C24H12I4N2 (P-1): calculated and measured properties

### Volume
| source | value | notes |
|---|---|---|
| r2SCAN+rVV10 | 13.13 Å³/atom | calculated |
| expt. | 13.93 Å³/atom | 293 K, diffraction |
| expt. | 14.60 Å³/atom | 293 K, diffraction |